Calculated properties

compound	symmetry	case	lab value	functional	remark	result
MnGa4	Im-3m	-	-	rVV10	-	magnetic moment 0.0 μB per atom
AlAsO4 (aluminum orthoarsenate)	F-43m	-	-	LDA+U	doubtful	hole mass (harmonic mean over directions) 1.728 m_e
Ga3BiSe4Te2	Cm	-	-	HSE06	doubtful: it includes the strain energy of another functional's geometry	formation energy -0.4 eV per atom
Au3In	Pm-3m	-	Au3In (Pmmn): volume = 17.98 Å³/atom (diffraction)	rev-vdW-DF2	-	volume 18 Å³ per atom
LaTiAu2Ga	I-4m2	-	-	r2SCAN+SOC	-	density of states within about 0.2 eV of the Fermi level 0.740 states/eV per atom
TaCuGa2	P4/mmm	-	-	r2SCAN+D3(BJ)-ATM	-	volume 14 Å³ per atom
RbCdInBr6	P312	in the unit cell of RbCdInCl6	-	r2SCAN	-	static dielectric constant 7
MgHgSn2As3P	P1	-	-	PBEsol	-	volume 27 Å³ per atom
Co2AuIn	P4/mmm	-	-	PBEsol	without LO-TO splitting	highest zone-center phonon 239 cm⁻¹
fcc copper	-	-	volume = 11.81 Å³/atom (diffraction)	MEAM (force field)	-	volume 12 Å³ per atom
InBAl2Sb4	I-4	-	-	r2SCAN	-	formation energy 0.0 eV per atom
LaTiN2	P4/mmm	-	-	vdW-DF-C09	-	volume 14 Å³ per atom
Ga4PN2Sb	Pm	-	-	LDA	doubtful: it relaxed to a cell whose proportions differ from the given one's by over 8%	density of states within about 0.2 eV of the Fermi level 0.156 states/eV per atom
Y2ScNa3O6	C2/m	in the unit cell of Y2ScCu3O6	-	DD-r2SCANH	-	computed band gap 4.7 eV
KLiCdO2	P3m1	-	-	PBEsol	-	hole mass (harmonic mean over directions) 0.930 m_e; shear modulus (Hill average) 32.86 GPa; Young's modulus (Hill average) 84.06 GPa; elastic constant C11 100.4 GPa; elastic constant C12 39.02 GPa
Cu2CdSnSeSTe2	Cm	-	-	PET-OMat-S (machine-learned potential)	-	bulk modulus 49 GPa
SO2 (sulfurous anhydride)	P21	at a pressure of 6 GPa	SO2 (phase not stated) at ambient pressure: density = 1.9 g/cm³	HSE06+D3	-	lattice constant a 3.587 Å; lattice constant b 4.080 Å; lattice constant c 5.764 Å; density 2.571 g/cm³; mean distance to the nearest neighbour 1.424 Å; shortest distance from O to its first shell of neighbours 1.423 Å
ordered Si0.5Ge0.5Cl2	Pmn21	+1% biaxial strain parallel to (100)	-	HSE06+D3	-	lattice constant a 4.079 Å; lattice constant b 6.862 Å; lattice constant c 13.28 Å; density 2.167 g/cm³; mean distance to the nearest neighbour 2.090 Å; shortest distance from Ge to its first shell of neighbours 2.145 Å
ordered Ba2Sb0.5P0.5	Cmcm	-	-	HSE06	-	shear modulus (Hill average) 12.24 GPa; Young's modulus (Hill average) 31.78 GPa; highest zone-centre vibration of the computed cell 174.9 cm⁻¹; Poisson's ratio (Hill average) 0.298; longitudinal speed of sound in a polycrystal 2.955 km/s; transverse speed of sound in a polycrystal 1.584 km/s
ordered Mg0.125Hg0.875S0.125Se0.875	P3m1	in the unit cell of MgCd7SSe7	-	HSE06	-	computed smallest direct gap 0.163 eV
Ga5AlP4Sb2	Pmm2	+0.75% biaxial strain parallel to (001)	-	r2SCAN	without LO-TO splitting	highest zone-center phonon 408 cm⁻¹
PtTe	R-3m	-	band gap = 0 eV (a metal, no gap)	HSE06+D3(BJ)	-	computed band gap 0.0 eV
HfAl5	Cmmm	+2% uniaxial strain along [001]	-	HSE06	-	density of states within about 0.2 eV of the Fermi level 0.452 states/eV per atom; energy relative to the unstrained cell 2.009 meV/atom; uniaxial stress, positive in tension 1.578 GPa
MgMnPt2	Pmmm	+2.25% strain along [110], no Poisson relaxation	-	r2SCAN	-	magnetic moment 0.0 μB per atom
ordered WS1.25Se0.75	P3m1	at a pressure of 1.5 GPa	-	HSE06+D3(BJ)	without LO-TO splitting	highest zone-center phonon 467 cm⁻¹
V3Ru	Pm-3n	-	-	mBEEF	doubtful: the average over energy may be far from the value at the Fermi level itself, and can even change the other way	density of states within about 0.2 eV of the Fermi level 0.796 states/eV per atom
ordered SnSi0.75Ge0.25Se3	P1	-	-	LDA	-	electron effective mass 1.14 electron masses
AgInP2Se5S	P1	-	-	GW (G0W0 from PBEsol)	-	computed band gap 1.6 eV
ordered Cd0.5Hg0.25Zn0.25Se0.75S0.25	Pmm2	+1.2% biaxial strain parallel to (001)	-	HSE06	-	longest distance from Hg to its first shell of neighbours 2.670 Å; strain normal to the (001) plane -1.611 %
LiTaF6 (lithium hexafluorotantalate)	Fm-3m	-	-	PBEsol	-	static dielectric constant 6
dinickel orthosilicate spinel	-	-1.5% biaxial strain parallel to (111)	unstrained Ni2SiO4 (Fd-3m): volume = 9.30 Å³/atom (296 K, diffraction)	PET-OMat-S (machine-learned potential)	-	volume 9 Å³ per atom
LaTi2Ir2	I4/mmm	-	-	WC	-	formation energy -0.8 eV per atom